Simulation summary

cesium-I / PBE / V/N 116.6 Å3/atom; vs observed: volume = 110.45 Å³/atom (5 K, diffraction)
Ga4P2AsSb (Pmm2) / r2SCAN0 / theoretical direct band gap 1.975 eV
ordered In0.5Al0.5Sb (P3m1) / GW (G0W0 from LDA) / theoretical direct band gap 0.858 eV
Ga7As6Sb (I-4m2), -1.6% biaxial strain in the (001) plane / GFN1-xTB (tight binding) / strain energy 3.281 meV per atom / mean in-plane stress (negative in compression) -1.358 GPa
La3TiAl2O9 (P4/mmm), +2% uniaxial strain along [110], other dimensions held / PBE / net magnetic moment μ 0.05 μ_B/atom
ordered Sn0.25Si0.75C (P-43m), -1% uniaxial strain along [111] / GFN1-xTB (tight binding) / V/N 11.6 Å3/atom
NbO2 (niobium dioxide) (C2/m), +2.25% biaxial strain in the (001) plane, other dimensions held / PBE / strain energy 17.28 meV per atom / mean in-plane stress (negative in compression) 8.961 GPa
PbGeNAs (P3m1) / PET-OMat-S (machine-learned potential) (remark: without LO-TO splitting) / highest-frequency Γ mode without LO–TO splitting 494 cm^-1
Zn4SSeTe2 (Pm) / PBE / directionally averaged hole effective mass (harmonic mean) 0.183 m_e
NiCuAl2 (P4/mmm), +1% uniaxial strain along [001] / PBEsol / length of lattice vector a 2.873 Å / lattice constant c 5.946 Å / mass density 5.962 g/cc / nearest-neighbor distance averaged over all atoms 2.498 Å / shortest Cu–X distance (X in the first shell) 2.558 Å / maximum first-shell bond length around copper 2.973 Å
CsCl-type CdAu / PBEsol / mass density 14.06 g/cc / nearest-neighbor distance averaged over all atoms 2.874 Å / length of lattice vector a 3.318 Å / mean distance between the cadmium site and the 8 closest atoms 2.874 Å; vs observed: a = 3.34 Å (CsCl type); CdAu (trigonal, P31m): density = 14.02 g/cm³ (298 K, X-ray density, X-ray diffraction)
SnGe2N4 (R3m) / PBEsol (remark: without LO-TO splitting) / highest-frequency Γ mode without LO–TO splitting 840 cm^-1